At the GGA-PBE level, a (1 1 0) slab of FeSbO4 (ferric antimonate) (I4_1md) (film 9.4 angstroms in thickness) shows a net moment of 0.50 μB per atom.

At the DFT-LDA level, a neutral Al vacancy (site 3 of 5) in WMoAl10 (P312) (36-atom cell) (remark: doubtful: the average over energy may be far from the value at the Fermi level itself, and can even change the other way) shows a density of states within about 0.4 eV of the Fermi level of 0.278 states/eV per atom.

According to r2SCAN meta-GGA, the point defect Pb_Sn in Bi3Sn3Th2 (R-3m) (1 in every 12 substituted) has a substitution energy of 0.04 eV.

At the PBE+D3(BJ) level, ZnPS3 (C2/m) shows a volume of 19.3 Å³ per atom.

According to rVV10, Sc2Ge2Se3S2 (P-3m1) has a mean electron mass of 0.30 electron masses.

At the LDA (VWN) level, a (001) film of ScAu2 (about 13 Å thick) shows a density of states within about 0.2 eV of the Fermi level of 0.659 states/eV per atom.

According to GGA-PBEsol, a (010) film of ZrNi (about 10 Å thick) has a work function of 3.67 eV.

At the PBE+rVV10L level, the point defect Zn_Al (site 3 of 4) in Al4TeSeS2 (P3m1) (1 in every 16 substituted) (remark: doubtful: it includes the strain energy of another functional's geometry) shows a substitution energy of 0.94 eV.

According to BLYP, a (1 0 0) slab of IrO2 (iridium(IV) oxide) (P4_2/mnm) (film 11.4 angstroms in thickness) has a density of states within about 0.2 eV of the Fermi level of 0.847 states/eV per atom.

According to PET-OMat-S (machine-learned potential), Ga6N5P (P3m1) has a shear modulus (Hill average) of 81.93 GPa, a Young's modulus (Hill average) of 204.4 GPa, an elastic constant C11 of 240.9 GPa, an elastic constant C12 of 81.37 GPa, an elastic constant C13 of 69.18 GPa and an elastic constant C33 of 297.2 GPa.

At the PET-OMat-S (machine-learned potential) level, ZnMnK4Te4 (I222) shows a volume of 37.1 Å³ per atom.

At the GGA-PBEsol level, Si3GeO8 (P3m1) (remark: doubtful: it includes the strain energy of another functional's geometry) shows an energy of mixing from SiO2 and GeO2 in the P63/mmc structure of 9.887 meV/atom.

According to r2SCANh, HfZrO4 (hafnium zirconate) (Pmn2_1) has a computed widest gap near the Fermi level of 5.163 eV and a computed gap between filled and empty levels of 5.163 eV.

According to revTPSS, a (0 1 0) slab of alpha-stannous sulfide (Pnma) (film 10.1 angstroms in thickness) has a computed band gap of 0.95 eV. Experimentally, bulk SnS (Pnma) has a band gap of 1.01 eV (powder, diffuse reflectance spectroscopy).

According to GGA-PBE, a (0 1 0) slab of Pd2GeSi (P2_1/m) (film 5.2 angstroms in thickness) has a density of states within about 0.2 eV of the Fermi level of 0.406 states/eV per atom.

According to DFT-LDA, SnSiO4 (C2221) has a mean electron mass of 0.55 electron masses.